DFT results

Crystal & Symmetry & Case & Theory & Remark & Computed VBM–CBM gap [eV] & experiment \\
\hline
Fe$_3$RhPt$_2$ & P3m1, No. 156 & lattice parameters set to Ru$_3$RhPt$_2$ values & HISS & doubtful: the cell isn't fully relaxed & 0.0 & - \\
SrPdBr$_6$ & R-3, No. 148 & uniaxially strained by +2% along [1-100] & HSE & - & 1.8 & - \\
MgLa$_4$Ag$_2$Zn & R-3m, No. 166 & uniaxially strained by +0.5% along [0001] & HSE & - & 0.0 & - \\
C7H8O2Te & P-1 & at 4 GPa & HISS+SOC & - & 2.5 & - \\
Zr$_4$ZnCdC & P-1, No. 2 & - & HSE & - & 0.0 & - \\
KCu$_4$S$_3$ & P4/mmm, No. 123 & biaxially strained by +2% in the (001) plane & HSE03 & - & 0.0 & unstrained KCu4S3 (P4/mmm): band gap = 0 eV (metallic, no gap) \\
Sn$_2$TiO$_4$ & P4$_2$/mbc, No. 135 & biaxially strained by +3% in the (001) plane & HSE & - & 2.1 & Sn2TiO4 (P42/mbc): optical gap = 1.5 eV (roughly, the onset of the photovoltage, at an unstated temperature, by surface photovoltage spectroscopy, on a powder) \\
Hf$_3$Zr$_2$VN$_6$ & P3m1, No. 156 & biaxially strained by +1% in the (0001) plane & GGA-PBEsol & - & 0.0 & - \\
Pd$_5$Ag & C2/m, No. 12 & +2% equibiaxial strain in (001), other strain components zero & HSE & - & 0.0 & - \\
sodium indate (NaInO$_2$) & R-3m, No. 166 & uniaxially strained by -2.4% along [1-100] & r²SCAN & - & 2.7 & unstrained NaInO2 (R-3m): band gap = 3.85 eV (powder, diffuse reflectance) \\
BaLaTi2C5 & P4/mmm & - & HSE & - & 0.0 & - \\
W3Pt & Pm-3n & - & SCAN & - & 0.0 & - \\
C5H4N2O2 & P21/m & -2% uniaxial strain along [010] & DD-RSH-CAM & - & 6.5 & - \\
YPt2B2C & I4/mmm & +2% uniaxial strain along [001] & HISS+SOC & - & 0.0 & unstrained YPt2B2C (LuNi2B2C type, I4/mmm): band gap = 0 eV (a metal, no gap) \\
Mg$_4$SiGe$_3$N$_8$ & P-4, No. 81 & - & DD-r2SCANH & - & 5.1 & - \\
ZrTeSe4 & C2/m & -1.5% biaxial strain in the (100) plane & GW (G0W0@r2SCAN) & - & 1.0 & - \\
vanadium monosulfide (VS) & P6$_3$mc, No. 186 & - & PBEsol+DMFT & - & 0.0 & - \\
orthorhombic indium vanadate & - & under 15 GPa pressure & HSE & - & 3.6 & - \\
V$_4$TiC$_5$ & R-3m, No. 166 & biaxially strained by -2% in the (0001) plane & r2SCAN+D3(BJ) & - & 0.0 & - \\
InGaS$_3$ & Cmc2$_1$, No. 36 & uniaxially strained by +0.5% along [001] & HSE06+D3(BJ) & - & 2.8 & unstrained InGaS3 (P61): band gap = 2.73 eV (imaging spectroscopic ellipsometry) \\
Ti$_2$WS$_2$Se$_4$ & P3m1, No. 156 & lattice parameters set to Nb$_2$WS$_2$Se$_4$ values & LDA & - & 0.0 & - \\
HfZr2Ag & P4/mmm & -1% biaxial strain in the (110) plane & r²SCAN & - & 0.0 & - \\
wurtzite aluminum nitride & - & - & HSEsol & - & 5.6 & band gap = 6.2 eV (adamantine, 300 K) \\
CdBrI & P6$_3$mc, No. 186 & under 4 GPa pressure & TASK & - & 3.4 & - \\